First-principles data

When dimercury diiodide (HgI) (I4/mmm, No. 139) (2 GPa) is calculated with HSE06+D3, the calculated energy gap is 1.85 eV. In the lab, HgI (I4/mmm) shows a band gap of 2.37 eV (at 300 K, by optical absorption, on a single crystal). When HfTe (P4/nmm, No. 129) (+3.6% (001) biaxial strain, out-of-plane dimension fixed) is calculated with LDA (VWN), the calculated energy gap is 0.00 eV. We ran HSE12s on Ta3NbW2Ag2 (Pmm2, No. 25) and found that its calculated energy gap is 0.00 eV. We ran HSE06@PBE on InAlS3 (R3c, No. 161) (biaxially strained by +2% in the (0001) plane) and found that its calculated energy gap is 2.38 eV. When La4Ag2PbGa (R-3m) (+3.6% uniaxial strain along [11-20]) is calculated with DFT-PBEsol, the calculated energy gap is 0.00 eV. When Ti (P6/mmm) (+1% uniaxial strain along [0001], other dimensions held) is calculated with DFT-r2SCAN, the calculated energy gap is 0.00 eV. In experiments on unstrained Ti (P63/mmc), the band gap is 0 eV (a metal, no gap). When A15 Nb3Ir (biaxially strained by -1.2% in the (111) plane) is calculated with DFT-PBEsol, the calculated energy gap is 0.00 eV. In the lab, unstrained Nb3Ir (A15, Pm-3n) shows a band gap of 0 eV (a metal, no gap). We ran DFT-HSE06 on InGa2Al3As6 (P3m1, No. 156) ([11-20] axis strained by +1.6%, remaining dimensions unchanged) and found that its calculated energy gap is 1.26 eV. When Ti4AuAl3 (P4/mmm, No. 123) is calculated with PBEsol+DMFT, the calculated energy gap is 0.00 eV. We ran LMBJ on monoclinic Cu2SiS3 (Cc, No. 9) and found that its calculated energy gap is 1.75 eV. Experimentally, it has a band gap of 2.56 eV (powder). When TaNb6Au (Amm2) is calculated with DFT-r2SCAN, the calculated energy gap is 0.00 eV. When Mg3Y3PtCuAl (P-6, No. 174) is calculated with DFT-HSE06, the calculated energy gap is 0.00 eV. We ran DFT-r2SCAN on Ta3W (Immm, No. 71) and found that its calculated energy gap is 0.00 eV. We ran DFT-r2SCAN on FeCo (Pnma, No. 62) (in the unit cell of TiCo) and found that its calculated energy gap is 0.00 eV. Measurements on unstrained FeCo (phase not stated) find a band gap of 0 eV (metallic, no gap). We ran WC on MgBeHg2Te4 (P3m1, No. 156) and found that its calculated energy gap is 0.22 eV. We ran r²SCAN+D3(BJ) on Bi2SbGaTe6 (R3m, No. 160) and found that its calculated energy gap is 0.00 eV. We ran SCAN+rVV10 on MgTi3Ru4 (R-3m, No. 166) (+2% (0001) biaxial strain, out-of-plane dimension fixed) and found that its calculated energy gap is 0.00 eV. We ran HSEsol on tantalum disulphide (TaS2) (Fmm2, No. 42) (initial structure Fmm2) and found that its calculated energy gap is 0.00 eV. When ilmenite-type cadmium metatitanate is calculated with DFT-r2SCAN, the calculated energy gap is 3.48 eV. Measurements on CdTiO3 (R-3) find a band gap of 3.98 eV (film, 125.07 nm, UV-Vis transmission). We ran DFT-r2SCAN on CoSn2Si2 (C2/m, No. 12) and found that its calculated energy gap is 0.00 eV. We ran r²SCAN+SOC on CrRuIr2 (P4/mmm, No. 123) (in the unit cell of NbRuIr2) (remark: doubtful) and found that its calculated energy gap is 0.00 eV. When CdZrN2 (I4_1/amd, No. 141) is calculated with HSEsol, the calculated energy gap is 1.47 eV. When Y4Co4InGa (C2, No. 5) (spin-polarized, FM) is calculated with HISS, the calculated energy gap is 0.00 eV. When Rb2MnH4 (I4/mmm, No. 139) is calculated with BEEF-vdW (remark: not the ground state; doubtful: it relaxed to a cell whose proportions differ from the given one's by over 8%), the calculated energy gap is 0.03 eV.